* monoclinic Ge2Si2V3W (space group No. 6): rSCAN (remark: doubtful: it includes the strain energy of another functional's geometry) ΔH_f -0.13 eV/atom
* tetragonal ordered Mn3Al0.5Ga0.5C (space group No. 123): WC mean density of states in a window of roughly ±0.2 eV centred on E_F 0.802 states/eV per atom, spin polarisation of the electronic states near the Fermi level -39.15 %, largest single-site spin moment (m_max) 1.866 Bohr magnetons
* HfSTe, sheet: RPBE mean density of states in a window of roughly ±0.2 eV centred on E_F 0.222 states/eV per atom
* LaCo5 (space group P6/mmm), on the lattice of LaPt5: AM05 (remark: doubtful) mean density of states in a window of roughly ±0.2 eV centred on E_F 2.101 states/eV per atom
* trigonal ordered Cd0.25Hg0.25Zn0.5Se (space group No. 156), +1% biaxial strain in the (0001) plane: PBE0 calculated E_gap 1.55 eV
* GeTiO3 (space group Pm-3m), at 3 GPa: PBE shear modulus (VRH average) 86.46 GPa, E_VRH 225.7 GPa, elastic stiffness constant C11 331.6 GPa, elastic stiffness constant C12 123.5 GPa, elastic stiffness constant C44 76.36 GPa
* monoclinic O5TiW (space group No. 9), +0.8% biaxial strain in the (100) plane: PBE directionally averaged hole effective mass (harmonic mean) 3.314 m₀, E(ε) − E(0) 0.807 meV atom⁻¹, mean in-plane stress (negative in compression) 1.720 GPa
* tetragonal ordered Ti0.2Zr0.8O2 (space group No. 139): MACE-MPA-0 (machine-learned potential) V/N 11.1 Å3/atom
* cubic Nb2O6Rb (space group No. 227), on the lattice of RbW2O6: PW91 mean density of states in a window of roughly ±0.4 eV centred on E_F 0.542 states/eV per atom
* tetragonal AlO6Sr2Ta (space group No. 123): PBEsol (remark: doubtful) conduction-band effective mass 0.41 m₀
* tetragonal MoNi (space group No. 123), +1.6% biaxial strain in the (001) plane: MACE-MPA-0 (machine-learned potential) E(ε) − E(0) 6.660 meV atom⁻¹, mean in-plane stress (negative in compression) 4.876 GPa
* trigonal Au2BiGaO4 (space group No. 164): vdW-DF-cx calculated smallest valence-to-conduction band gap at the same k-point 1.364 eV
* trigonal MoN3TaW (space group No. 156): PET-MAD-S 1.6 (machine-learned potential) min. optical phonon freq. at Γ (imag. as negative) 77.62 cm⁻¹
* spinel CdCr2S4, -0.5% biaxial strain in the (001) plane: r2SCAN (remark: without LO-TO splitting) highest phonon wavenumber at q = 0 (without LO–TO splitting) 389 cm⁻¹ [measured: unstrained CdCr2S4 (cubic spinel, Fd-3m): highest zone-centre phonon 396 cm⁻¹ (single crystal, Raman scattering)]
* Ge3SiO8 (space group C2): HSE06@PBE calculated smallest valence-to-conduction band gap at the same k-point 5.494 eV
* monoclinic GeN4Si2 (space group No. 6), -3% uniaxial strain along [100]: GFN1-xTB (tight binding) directionally averaged hole effective mass (harmonic mean) 2.189 m₀, E(ε) − E(0) 4.822 meV atom⁻¹, uniaxial stress (tension positive) -4.160 GPa
* Al2GaIn3Se6, atomically thin sheet, +1.5% uniaxial strain along a shortest lattice vector: HSE06@PBE (remark: doubtful) E_vac − E_CBM 4.31 eV
* trigonal CrN6Nb3Ti2 (space group No. 156): WC mean density of states in a window of roughly ±0.4 eV centred on E_F 0.416 states/eV per atom, spin polarisation of the electronic states near the Fermi level -1.79 %, largest single-site spin moment (m_max) 2.177 Bohr magnetons
* cubic OSnYb3 (space group No. 221): SevenNet-l3i5 (machine-learned potential) shear modulus (VRH average) 38.27 GPa, E_VRH 96.36 GPa, elastic stiffness constant C11 117.6 GPa, elastic stiffness constant C12 41.08 GPa, elastic stiffness constant C44 38.30 GPa
* CdMg3F8 (space group C2/m): revPBE+D3(BJ) directionally averaged hole effective mass (harmonic mean) 3.924 m₀
* ClNa: PBEsol density ρ 2.216 g/cm³, average nearest-neighbor distance 2.798 Å, a 5.595 Å, average of the 6 shortest interatomic distances from the Na site 2.798 Å [measured: density 2.16 g/cm³ (300 K), a = 5.64 Å]
* hexagonal AlAs3Mn2 (space group No. 187), at 9 GPa: r2SCAN mean density of states in a window of roughly ±0.2 eV centred on E_F 0.738 states/eV per atom, spin polarisation of the electronic states near the Fermi level -38.81 %, largest single-site spin moment (m_max) 2.553 Bohr magnetons
* rhombohedral ordered Hg0.5Zn0.5Se0.5Te0.5 (space group No. 160), -3% biaxial strain in the (10-10) plane, other dimensions held: SevenNet-l3i5 (machine-learned potential) E(ε) − E(0) 16.66 meV atom⁻¹, mean in-plane stress (negative in compression) -3.138 GPa
* trigonal C2PtRb2 (space group No. 164): PBEsol conduction-band effective mass 0.27 m₀